DFT results

When Ca2LaBiO6 (space group R-3) is calculated with TM, the calculated minimum direct energy gap is 2.696 eV.
When the indium zirconium iodide In2ZrI6 (space group P-31m) (at 3 gigapascals) is calculated with HSE06, the calculated minimum direct energy gap is 0.722 eV.
When C4H12Pb (space group Pnma) is calculated with HSE06+D3(BJ), the calculated minimum direct energy gap is 5.368 eV.
When the cesium strontium hydride CsSrH3 (space group Pm-3m) is calculated with GW (G₀W₀@PBE), the calculated minimum direct energy gap is 4.878 eV.
When cinnabar-type HgSe (space group P3221) is calculated with r²SCAN+D3(BJ) (remark: doubtful: two programs disagree under rev-vdW-DF2), the calculated minimum direct energy gap is 1.094 eV. Measurements on HgSe (F-43m) find a band gap of 0.0 eV (zero-gap material).
We ran r²SCAN0 on Cd1 Li2 Se3 Si1 Te1 (space group Cm) (at 0.5 gigapascals) and found that its calculated minimum direct energy gap is 3.462 eV.
When BaYCuS3 (space group Cmcm) is calculated with HSE06, the calculated minimum direct energy gap is 2.399 eV.
When a sheet of WMoS3Se is calculated with evGW0@r²SCAN, the calculated minimum direct energy gap is 2.744 eV.
We ran PBEsol on the copper niobium oxide CuNbO3 (space group C2/m) (+1.5% axial strain in the [001] direction) and found that its calculated minimum direct energy gap is 1.177 eV. In the lab, unstrained CuNbO3 (C2/m) shows a smallest direct gap of 2.09 eV (powder, diffuse reflectance).
When C7H5As (space group Pc) is calculated with HISS+SOC, the calculated minimum direct energy gap is 3.733 eV.
We ran r²SCAN+D4 on Xe (xenon) (space group P6_3/mmc) and found that its calculated minimum direct energy gap is 6.930 eV. Experiment gives Xe (Fm-3m) a band gap of 9.28 eV (experimental value quoted from Haensel et al.).
We ran HSE06 on a nanosheet of ordered MoSSe0.5Te0.5 and found that its calculated minimum direct energy gap is 1.812 eV.
We ran HSE06 on B1 Ga4 P5 (space group I-4m2) and found that its calculated minimum direct energy gap is 1.422 eV.
We ran LDA on ordered Ba1.5Sr0.5CuO3 (space group C2) and found that its calculated minimum direct energy gap is 0.229 eV.
We ran GW (G₀W₀@r²SCAN) on Zn3P2O8 (space group P-1) and found that its calculated minimum direct energy gap is 6.317 eV.
We ran HLE17 on XeF4 (xenon(IV) fluoride) (space group I4/m) (at 4 gigapascals) and found that its calculated minimum direct energy gap is 3.577 eV.
We ran PBE0 on the beryllium copper gallium selenide BeCuGaSe3 (space group Cc) ((001) biaxial strain, ε = -0.5%) and found that its calculated minimum direct energy gap is 2.841 eV.
When ordered In0.6Al0.4Sb0.4As0.6 (space group Imm2) ((010) biaxial strain, ε = +1%) is calculated with HSE06, the calculated minimum direct energy gap is 0.640 eV.
We ran evGW@r²SCAN on O4 Pt1 Se1 (space group Cmcm) (at 2.5 gigapascals) and found that its calculated minimum direct energy gap is 1.720 eV.
When Mg6Zn3HgS2Te8 (space group Cm) (+2% biaxial strain in the (100) plane, other dimensions held) is calculated with DD-r²SCANH+SOC, the calculated minimum direct energy gap is 1.752 eV.
We ran HSE06 on TlPbCl3 (thallium lead trichloride) (space group Pnma) and found that its calculated minimum direct energy gap is 4.026 eV.
When C34H16 (space group P2_1/c) (under biaxial strain of -2.25% in the (001) plane, other dimensions fixed) is calculated with HSE06+D3, the calculated minimum direct energy gap is 2.034 eV and the hole effective mass (harmonic mean over directions) is 2.570 m_e.
When wurtzite zinc monoselenide (space group P6_3mc) (-1.5% axial strain in the [11-20] direction) is calculated with GLLB-SC, the calculated minimum direct energy gap is 2.177 eV. When unstrained ZnSe (wurtzite, P63mc) is measured, the band gap is 2.83 eV (300 K).
When ZnI2 (space group R-3m) is calculated with HSE06+D3(BJ), the calculated minimum direct energy gap is 3.056 eV. In the lab, ZnI2 (I41/acd) shows a band gap of 4.75 eV.
When cinnabar (mercury(II) sulfide) (+4.5% shear deformation between [1-100] and [11-20]) is calculated with SCAN0, the calculated minimum direct energy gap is 3.406 eV. In experiments on unstrained HgS (P3221), the band gap is 2.0 eV.
We ran HSE06 on ordered Sn0.5Ge0.5Se0.25S0.25Te0.5 (space group Pm) and found that its calculated minimum direct energy gap is 0.616 eV.
When C6H6BrN (space group P2_1/m) (at 6 gigapascals) is calculated with RS-DDH, the calculated minimum direct energy gap is 5.481 eV.
We ran HSE06+D3 on C2F4 (perfluoroethylene) (space group P2_1/c) (at 2 gigapascals) and found that its calculated minimum direct energy gap is 6.736 eV.
When ordered In0.5Ga0.25Al0.25As (space group I-42m) is calculated with HSE06, the calculated minimum direct energy gap is 1.062 eV.
When Ga5PAs4 (space group Imm2) (+3% biaxial strain in the (001) plane) is calculated with HSE06@PBE, the calculated minimum direct energy gap is 0.978 eV. In experiments on unstrained Ga5PAs4 (alloy, F-43m), the band gap is 1.62 eV (300 K).
We ran HSE06 on Ba2TiSnO6 (space group P4/mmm) (-0.75% uniaxial strain along [001]) and found that its calculated minimum direct energy gap is 3.483 eV.
When 27H-SiC (space group P3m1) (+1% uniaxial strain along [11-20], other dimensions held) is calculated with PBEsol, the calculated minimum direct energy gap is 2.946 eV. Experiment gives unstrained SiC (cubic, F-43m) a smallest direct gap of 6.0 eV (300 K).